Task: estimate the DFT-r2SCAN result for Rh17Ge22 [I-42d].
Answer: volume 16.0 Å3/atom

Q: What does vdW-DF3-opt2 give for GeO [Pca2_1, No. 29]?
A: The volume is 16.3 Å3/atom.

Q: What does DFT-r2SCAN give for SnF3 [R-3, No. 148]?
A: The volume is 17.0 Å3/atom.

Q: What does DFT-r2SCAN give for CaSrSiSe2S2 [Pnma, No. 62]?
A: The volume is 28.4 Å3/atom.

Task: estimate the r2SCAN+rVV10 result for zinc-blende ZnS [F-43m].
Answer: volume 19.3 Å3/atom
In the lab, ZnS (F-43m) shows a volume of 19.09 Å³/atom (diffraction).

Q: What does DFT-r2SCAN give for LaPd3B [Pm-3m]?
A: The volume is 16.9 Å3/atom.
Measurements on LaPd3B (Pm-3m) find a volume of 15.13 Å³/atom (diffraction).

Task: estimate the DFT-r2SCAN result for Al3LiB2O8 [P2_1/c, No. 14].
Answer: volume 7.8 Å3/atom

Q: What does r2SCAN+rVV10 give for epsilon-MoO3?
A: The volume is 12.3 Å3/atom.
As measured, MoO3 (Pnma) has a volume of 12.68 Å³/atom (diffraction).

Task: estimate the HSE06+D3 result for ZnTl2Te2 [P-4m2, No. 115].
Answer: volume 30.0 Å3/atom

Task: estimate the r2SCAN+rVV10 result for PbSO3 [P2_1/m, No. 11].
Answer: volume 14.4 Å3/atom
In experiments on it, the volume is 14.77 Å³/atom (diffraction).

Q: What does DFT-r2SCAN give for VNa3O4 [P-42_1c, No. 114]?
A: The volume is 12.8 Å3/atom.

Q: What does DFT-r2SCAN give for Sn2ScAgS6 [R3, No. 146]?
A: The volume is 23.1 Å3/atom.

Q: What does DFT-r2SCAN give for V2ScLuO8 [I-4m2, No. 119]?
A: The volume is 12.2 Å3/atom.

Q: What does DFT-PBEsol give for NdThP3Se [P21/m]?
A: The volume is 22.2 Å3/atom.

Task: estimate the HSE06+D3 result for ScCuSe2 [P3m1, No. 156].
Answer: volume 20.1 Å3/atom

Q: What does DFT-r2SCAN give for ScW3N6 [P63/mcm]?
A: The volume is 11.9 Å3/atom.

Task: estimate the DFT-r2SCAN result for MoNiP [Pnma].
Answer: volume 12.2 Å3/atom
Experiment gives MoNiP (P-62m) a volume of 12.24 Å³/atom (diffraction).

Q: What does DFT-PBE give for Ga2Pt3LiCs [P-4m2, No. 115]?
A: The volume is 23.5 Å3/atom.

Q: What does DFT-r2SCAN give for cubic Laves phase Ir2Th?
A: The volume is 18.8 Å3/atom.
When it is measured, the volume is 18.60 Å³/atom (diffraction).

Task: estimate the DFT-r2SCAN result for PbAuCa [P-6m2, No. 187].
Answer: volume 25.3 Å3/atom

Q: What does DFT-r2SCAN give for AlIrSi [F-43m, No. 216]?
A: The volume is 15.8 Å3/atom.

Task: estimate the DFT-r2SCAN result for CuScGe2 [P4/nmm, No. 129].
Answer: volume 16.6 Å3/atom

Task: estimate the DFT-r2SCAN result for PdSr2LiH5 [Pmmm, No. 47].
Answer: volume 12.5 Å3/atom

Task: estimate the DFT-r2SCAN result for ZnKP [P-6m2, No. 187].
Answer: volume 24.3 Å3/atom
As measured, ZnKP (P63/mmc) has a volume of 24.48 Å³/atom (diffraction).

Q: What does DFT-r2SCAN give for Cu4Y3Si4 [Immm, No. 71]?
A: The volume is 16.7 Å3/atom.

Q: What does optB86b-vdW give for Cd2GeI6 [R-3m, No. 166]?
A: The volume is 35.8 Å3/atom.

Q: What does DFT-r2SCAN give for Nb10Ge7 [P-31m, No. 162]?
A: The volume is 16.7 Å3/atom.

Task: estimate the r2SCAN+rVV10 result for ThBa2P2 [P-3m1, No. 164].
Answer: volume 36.8 Å3/atom

Q: What does DFT-r2SCAN give for PbPd2Tm2 [P4/mbm, No. 127]?
A: The volume is 21.5 Å3/atom.
In the lab, PbPd2Tm2 (P4/mbm) shows a volume of 21.30 Å³/atom (diffraction).

Q: What does r2SCAN+rVV10 give for GaMg2SbO6 [R3, No. 146]?
A: The volume is 10.3 Å3/atom.

Q: What does DFT-r2SCAN give for Rh4LaCsP4 [P4/mmm, No. 123]?
A: The volume is 20.1 Å3/atom.

Task: estimate the DFT-r2SCAN result for tetragonal BaCN2.
Answer: volume 16.3 Å3/atom